Calculated properties

zirconium rhodium bismuth antimonide (Zr2Rh2BiSb) (space group R3m)
functional: PET-MAD-S 1.6 (machine-learned potential)
remark: without LO-TO splitting
highest-frequency Γ mode without LO–TO splitting: 216 cm^-1

Cu3Al5 intermetallic (space group Pmm2), substitutional gallium impurity at the aluminum site (site 3 of 4), 5% Ga
functional: GGA-PBE
cell parameter a: 3.824 angstrom
unit-cell edge length b: 5.593 angstrom
cell length c: 5.409 angstrom
doped-site bond distance d_avg, averaged over the 12 nearest neighbours: 2.752 angstrom
ΔV/V (per-atom volumes): 0.138 %

ruthenium iridium silicide (RuIrSi4) (space group R-3m), (11-20) slab, 7.6 Å film
functional: optB88-vdW
DOS near EF (about ±0.2 eV): 0.489 states/eV per atom

GaInSSe (space group P6_3mc)
functional: MACE-MPA-0+D3(BJ) (machine-learned potential)
compression modulus: 37 GPa

tantalum niobium nitride (TaNbN2) (space group Imm2), (100) slab, 4.4 Å film
functional: GGA-PBE
surface energy σ: 2.99 J/m2

zinc-blende InP, neutral oxygen interstitial, 32-atom cell
functional: GGA-PBEsol
largest displacement magnitude among host-lattice atoms: 0.526 angstrom

palladium nickel germanide (PdNiGe2) (space group P2_1/m), (010) slab, 7.1 Å film
functional: GGA-PBE
E_vac − EF: 4.48 eV

SbI3ClF7 (space group P1)
functional: PBEsol+D3
remark: doubtful: it includes the strain energy of another functional's geometry
mixing energy relative to SbI3Cl8 and SbI3F8 in the P-1 structure: 24.45 meV per atom

hexagonal ZnTe(11-20) (space group P6_3mc), 4.3 Å film
functional: LDA
E_vac − E_CBM: 2.90 eV
lab value: ZnTe (cubic, F-43m): electron affinity 3.53 eV (298 K)

wurtzite AlP, substitutional tin impurity at the aluminum site, 12.5% Sn
functional: LDA
calculated maximum bandgap in the neighbourhood of the Fermi energy: 1.062 eV
calculated energy separation between the highest filled and lowest empty states: 0.000 eV
lab value: undoped AlP (F-43m): band gap 2.45 eV (300 K)

yttrium scandium oxide (YScO3) (space group P2_1/m), (010) slab, 3.7 Å film
functional: WC
E_vac − E_CBM: 1.31 eV

TiSiC2 (space group R3m), (11-20) surface, 8.0 Å film
functional: HSE03
ionisation energy: 4.53 eV

ZrTe2 (space group P-3m1), sheet, 2 layers
functional: WC
E_vac − EF: 4.96 eV

MoIr (space group R-3m)
functional: r2SCAN+rVV10
DOS near EF (about ±0.2 eV): 0.739 states/eV per atom
Fermi velocity averaged over the Fermi surface: 6.720 10⁵ m/s

C49-TiSi2(001), 8.8 Å film
functional: r²SCAN
remark: doubtful: it includes the strain energy of another functional's geometry
surface energy σ: 1.66 J/m2

hafnium titanium nitride (HfTi2N3) (space group I4/mmm), neutral hafnium-on-titanium antisite, 30-atom cell
functional: GGA-PBEsol
mean radial displacement of the defect's first coordination shell (positive outward): 0.029 angstrom
largest displacement magnitude among host-lattice atoms: 0.038 angstrom

VPt2Se6 (space group C2/m), sheet, 1 layer
functional: PBE+D3(BJ)
remark: doubtful: the cell's symmetry or starting geometry may have kept it from a lower structure
E_vac − EF: 5.17 eV

Sc3BiSe2Te2S2, two-dimensional crystal
functional: PBEsol0
remark: doubtful: it includes the strain energy of another functional's geometry
mixing energy relative to isostructural BiSc3Se2Te4 and BiSc3Se2S4 sheets: 15.24 meV per atom

thorium copper silicide (ThCu2Si2) (space group I4/mmm)
functional: r2SCAN+D3(BJ)-ATM
mean atomic volume: 16.4 Å³ per atom

GeSi9 (space group I-4m2), substitutional gallium impurity at the silicon site (site 4 of 5), 11.1% Ga
functional: r²SCAN
calculated energy separation between the highest filled and lowest empty states: 0.000 eV

indium aluminum oxide (InAlO3) (space group P6_3/mmc), (10-10) slab, 11.3 Å film
functional: GGA-PBEsol
surface energy σ: 1.09 J/m2

Al3As2Sb (space group Imm2), neutral antimony vacancy defect, 30-atom cell, from the pure elements
functional: PET-OMat-S (machine-learned potential)
E_form: 2.84 eV

SnTaS2Se2 (space group P3m1)
functional: rev-vdW-DF2
C33: 39.47 GPa
C44: 11.41 GPa

Li6ZnCl8 (space group Fm-3m), neutral Cu interstitial, 30-atom cell
functional: RPBE
calculated energy separation between the highest filled and lowest empty states: 0.000 eV

titanium vanadium oxide (TiVO4) (space group Cmmm)
functional: GGA-PBEsol
DOS near EF (about ±0.2 eV): 0.461 states/eV per atom
spin polarisation in the vicinity of the Fermi level: 97.36 %
maximum local spin moment: 0.735 μB

cobalt nickel boride (CoNiB2) (space group Amm2), (010) slab, 4.4 Å film
functional: GGA-PBE
average nearest-neighbor distance ⟨dNN⟩: 1.929 angstrom
distance between the top and bottom atomic planes of the slab: 2.847 angstrom
minimum atomic pair distance r_min: 1.767 angstrom

scandium oxide (Sc2O3) (space group C2/m), (100) slab, 5.6 Å film
functional: GGA-PBE
ionisation energy: 6.17 eV

MoAl5 intermetallic (space group P6_322)
functional: GGA-PBE
mean atomic volume: 15.5 Å³ per atom
lab value: volume 15.43 Å³/atom (diffraction)

BaAl4 (space group I4/mmm), (100) surface, 4.6 Å film
functional: GGA-PBE
surface energy σ: 0.81 J/m2

TaTiGe2Si2(110) (space group F222), 8.5 Å film
functional: GGA-PBEsol
DOS near EF (about ±0.2 eV): 0.613 states/eV per atom

yttrium nickel silicide (YNi2Si2) (space group I4/mmm)
functional: GGA-PBEsol
DOS near EF (about ±0.4 eV): 0.595 states/eV per atom

V2Cl3Br3, substitutional sulfur impurity at the chlorine site in a sheet, 8.33% S
functional: GGA-PBE
remark: doubtful
E_vac − EF: 5.83 eV